Calculated properties

With PBE, we obtain for intermetallic Cs2TlPb2 (#15) a magnetic moment of 0.00 μ_B/atom.

Calculations on the lithium protactinium oxide LiPaO3 (#62) with r2SCAN yield an incompressibility of 130 GPa.

Calculations on ThTi2N4 (Fd-3m) with r2SCAN yield a magnetic moment of 0.00 μ_B/atom.

Calculations on the lithium copper sulfide Li3CuS2 (#115) with r2SCAN yield a ΔHf of -1.17 eV atom⁻¹.

With r2SCAN, we obtain for CaYFeH5 (Imm2) a theoretical density of 3.82 g/cm^3, an energy relative to the most stable decomposition products of 117 meV per atom and a cohesion energy of 3.34 eV atom⁻¹.

With RPBE, we obtain for ZrGeTe (#129) (compare: elements) a GGA-RPBE atomic volume of 30.40 Å³/atom and an energy of formation E_f at the RPBE level of -0.773 eV atom⁻¹. In the lab, ZrGeTe (P4/nmm) shows a volume of 21.42 Å³/atom (diffraction).

With r²SCAN, Reuss's bound at 300 K, we obtain for Gd2Th5O13 (P1) a bulk modulus (Reuss bound) at 300 K calculated with r²SCAN of 165 GPa.

With r2SCAN, we obtain for the calcium technetium oxide CaTcO3 (#221) an average volume per atom of 12.0 Å³/atom. In experiments on CaTcO3 (Pnma), the volume is 11.53 Å³/atom (4 K, diffraction).

Calculations on YOsC2 (Cmcm) (no spin) with r2SCAN yield an average volume per atom of 13.1 Å³/atom.

With diffusion Monte Carlo on cohesion (with LDA's fixed nodes, against r²SCAN+rVV10), we obtain for zirconium diiodide (ZrI2) (#160) a DMC correction to the cohesive energy of -0.05 eV atom⁻¹.

With r2SCAN, we obtain for intermetallic Th6Au3Sn (#186) a computed E_gap of 0.00 eV.

With r²SCAN's bands with HSE06's correction to the gap (with spin-orbit coupling), we obtain for BiHgO2Br (C2/c) (temperature: 300, doping: 18) a computed band gap (+) or band overlap (−) with spin–orbit coupling of 2.71 eV.

Calculations on the potassium copper manganese telluride K3CuMn2Te4 (#8) with r2SCAN yield a ΔHf of -0.82 eV atom⁻¹.

With r2SCAN, we obtain for intermetallic ScIn4 (#65) a theoretical density of 7.17 g/cm^3, an energy relative to the most stable decomposition products of 34 meV per atom, a cohesion energy of 3.01 eV atom⁻¹ and a density of states at the Fermi energy of 0.39 per eV per atom.

With r²SCANh, we obtain for the zinc technetium oxide Zn2TcO4 (#74) a largest local moment of 1.72 μB, a volume magnetization μ0M of 0.00 T and a ferromagnetic stabilization energy relative to the lowest competing magnetic order of -38 meV per magnetic atom.

Calculations on Lu4V3ReO14 (R-3m) with r²SCAN+U yield an average volume per atom of 11.3 Å³/atom.

With r²SCAN+rVV10, we obtain for CsHgCl3 (I4/mcm) a magnetic moment of 0.00 μ_B/atom.

With PBE, we obtain for the europium gold silicide EuAu2Si2 (#139) a theoretical density of 10.24 g/cm^3, an energy relative to the most stable decomposition products of -57 meV per atom, a cohesion energy of 4.00 eV atom⁻¹ and a density of states at the Fermi energy of 0.55 per eV per atom.

With r²SCAN+rVV10, we obtain for orthorhombic Ca3AsN a ΔHf of -1.33 eV atom⁻¹.

With r2SCAN, we obtain for intermetallic KPtPb (#198) a theoretical density of 7.47 g/cm^3, a cohesion energy of 3.39 eV atom⁻¹ and a density of states at the Fermi energy of 0.42 per eV per atom.

With HSE06+D3, we obtain for MnNb2S4 (Pnnm) a magnetic moment of 0.00 μ_B/atom.

Calculations on the lithium nickel germanide Li2NiGe (#166) with r2SCAN yield a theoretical density of 4.84 g/cm^3, an energy relative to the most stable decomposition products of -3 meV per atom, a cohesion energy of 3.29 eV atom⁻¹ and a density of states at the Fermi energy of 0.37 per eV per atom.

With r2SCAN, we obtain for tetragonal sodium tantalum oxide (#127) an average volume per atom of 11.9 Å³/atom. When NaTaO3 (Pnma) is measured, the volume is 11.74 Å³/atom (diffraction).

With r²SCANh, we obtain for lithium hexafluoromanganate(IV) (Li2MnF6) (#136) a ΔHf of -2.97 eV atom⁻¹.

With r2SCAN, we obtain for potassium dithioferrate (KFeS2) (#15) a modulus of elasticity in shear of 11 GPa and an E of 29 GPa.

Calculations on barium chlorate (Ba(ClO3)2) (#43) with r2SCAN yield a magnetic moment of 0.00 μ_B/atom.

With r2SCAN, we obtain for potassium aluminate (KAlO2) (#19) a computed Eg^dir of 4.92 eV.

With r2SCAN, we obtain for intermetallic ReCoAl2 (#225) an incompressibility of 204 GPa.

Calculations on intermetallic NpIn3 (#221) with r2SCAN yield a theoretical density of 9.68 g/cm^3.

Calculations on the rubidium potassium iron fluoride Rb2KFeF6 (#14) with r²SCAN+U (remark: the magnetic order is undecided) yield a magnetic moment of 0.50 μ_B/atom.

Calculations on the sodium gallium hydride NaGa2H7 (#14) with r2SCAN yield a computed E_gap of 5.21 eV.

With PBEsol, we obtain for Rb3(OH)3·2H2O (#6) a ΔHf of -1.30 eV atom⁻¹.